| Compound | Space group | System | experiment | Functional | Remark | Result |
|---|---|---|---|---|---|---|
| HgBiAs(11-20) | P3m1, #156 | 10.2 Å thick | - | r2SCAN+SOC | - | computed smallest valence-to-conduction band gap at the same k-point 0.481 eV |
| MgH2OCl2 | Pnma, #62 | - | - | MACE-MPA-0 (machine-learned potential) | - | average volume per atom 16.1 Å^3/atom |
| Fe3Co3NiPt | C2/m, #12 | - | - | hybrid DFT (HSE06) | doubtful: it relaxed to a cell whose proportions differ from the given one's by over 8% | average volume per atom 12.7 Å^3/atom |
| Hf3ScGe4Sb4 | I4mm | - | - | DFT (PBEsol) | - | heat of formation -0.57 eV atom⁻¹ |
| Ta2WMoC4 | P3m1 | (11-20) surface, 7.4 Å film | - | SG4 | - | work function 4.14 eV |
| NaLiInGaS4 | I-4, #82 | - | - | DFT (r2SCAN) | doubtful: the cell and its end members may not have kept one structure | mixing enthalpy with respect to I-4 Li2InGaS4 and I-4 Na2InGaS4 25.19 meV/atom |
| Ca6S5 | C2/m | (010) surface, 6.0 Å film | - | DFT (r2SCAN) | - | conduction band minimum below the vacuum level 2.35 eV |
| YCu3Ga2 | P63/mmc, #194 | neutral Cu-site vacancy (V_{Cu}) (7-fold site), cell size N_atoms = 36 | - | DFT (r2SCAN) | - | near-Fermi-level density of states (DOS, window half-width ≈ 0.4 eV) 0.421 states/eV per atom |
| Co3Cu2Al8(110) | Cmmm, #65 | 13.1 Å thick | - | DFT (LDA) | doubtful: it includes the strain energy of another functional's geometry | surface energy γ 1.60 J m-2 |
| Cs3ReO4 | I-42m, #121 | - | - | DFT (PBEsol) | - | computed smallest valence-to-conduction band gap at the same k-point 1.956 eV |
| Cd3Zn2Se2Te3 | Cm, #8 | Hg-on-Cd substitution (Hg_{Cd}) (next to 4 Se), 1-in-9 replacement | - | DFT (PBEsol) | - | substitutional energy 0.74 eV |
| Cd2HgS2Se(100) | Cmc21, #36 | 18.9 Å thick | - | DFT (r2SCAN) | - | surface energy γ 0.40 J m-2 |
| CuGeO3 | - | neutral Ge-site vacancy (V_{Ge}) in a sheet, cell size N_atoms = 30 | - | DFT (r2SCAN) | not the ground state; doubtful | ionisation energy 6.97 eV |
| β-PtO2(001) | Pnnm, #58 | 7.9 Å thick | - | TASK | - | work function 5.42 eV |
| HfSnPt2Se8 | C2/m | neutral Se vacancy (site 2 of 4), 24-atom cell | - | r2SCAN+rVV10 | - | near-Fermi-level density of states (DOS, window half-width ≈ 0.4 eV) 0.200 states/eV per atom |
| CrFe2Al(110) | P4/mmm, #123 | 7.8 Å thick | - | rev-vdW-DF2 | - | computed bandgap energy 0.00 eV |
| La5Ag4(010) | C2/m, #12 | 8.0 Å thick | - | DFT (PBEsol) | - | near-Fermi-level density of states (DOS, window half-width ≈ 0.2 eV) 1.141 states/eV per atom |
| Sc2V3O8(100) | C2/m, #12 | 5.0 Å thick | - | DFT (r2SCAN) | - | maximum local spin moment 1.360 Bohr magnetons |
| Sc2Pt5Zn | Pbam | (100) surface, 13.9 Å film | - | HSEsol | - | near-Fermi-level density of states (DOS, window half-width ≈ 0.2 eV) 0.208 states/eV per atom |
| beta-GaS | P63/mmc | Ir substituting for S, 1 in 16 | - | r2SCAN+rVV10 | - | lattice parameter a 3.613 Å; unit cell dimension c 14.56 Å; mean distance between the dopant and its 3 nearest neighbours 2.380 Å; volume change per atom -4.383 % |
| Pb3Sn3S4Se2 | P-1, #2 | Au-on-Sn substitution (Au_{Sn}) (next to 3 S and 3 Se), 1-in-9 replacement | - | AM05 | - | computed gap between the highest occupied and lowest unoccupied levels 0.000 eV |
| Sn3Si5C3Ge5 | Pm | P substituting for Ge (site 1 of 5), 1 in 10 | - | DFT (r2SCAN) | - | substitutional energy -0.17 eV |
| Ag2CdSiS3Se(010) | Cm, #8 | 15.7 Å thick | - | MS0 | - | ionisation energy 6.03 eV |
| Cs2IrOCl5 | Cmcm, #63 | N-on-O substitution (N_{O}), 1-in-4 replacement | - | DFT (r2SCAN) | - | total spin magnetic moment of the cell 7 Bohr magnetons; maximum local spin moment 0.839 Bohr magnetons |
| Ag8Cu | P-1, #2 | - | - | PET-MAD-S 1.6 (machine-learned potential) | - | G_H 31.21 GPa; Young's modulus (Voigt–Reuss–Hill average) 83.97 GPa; ν_H 0.345; speed of sound (longitudinal, polycrystalline) 3.601 km s⁻¹; polycrystalline shear wave velocity 1.752 km s⁻¹; Debye temperature derived from elastic moduli 228.8 K |
| Cs5AgBr4 | I4/mmm | (110) surface, 10.8 Å film | - | PBEsol+D3 | - | ionisation energy 3.28 eV |
| In4GaPSb4(010) | Cm, #8 | 8.9 Å thick | - | DFT (PBEsol) | - | conduction band minimum below the vacuum level 3.86 eV |
| LiLuC2O6 | R-3, #148 | Cd-on-Lu substitution (Cd_{Lu}), 1-in-4 replacement | - | DFT (r2SCAN) | - | computed largest gap near E_F 4.978 eV; computed gap between the highest occupied and lowest unoccupied levels 0.000 eV |
| hexagonal ZnIn2S4 | P63mc, #186 | neutral S-site vacancy (V_{S}) (next to 3 In and 1 Zn), cell size N_atoms = 42 | undoped ZnIn2S4 (hexagonal layered, P63mc): band gap 2.29 eV (powder, UV-Vis diffuse reflectance) | HSE06@PBE | - | computed largest gap near E_F 1.067 eV; computed gap between the highest occupied and lowest unoccupied levels 1.067 eV |
| MgCdZn2Se4 | P3m1, #156 | - | - | hybrid DFT (HSE06) | - | computed largest gap near E_F 2.120 eV; computed gap between the highest occupied and lowest unoccupied levels 2.120 eV |
| YPd2Si(10-10) | P63/mmc, #194 | 7.3 Å thick | - | DFT (r2SCAN) | - | near-Fermi-level density of states (DOS, window half-width ≈ 0.2 eV) 0.722 states/eV per atom |
| SrPd2Sb(100) | Pnma, #62 | 7.8 Å thick | - | HISS+SOC | doubtful: it includes the strain energy of another functional's geometry | surface energy γ 1.02 J m-2 |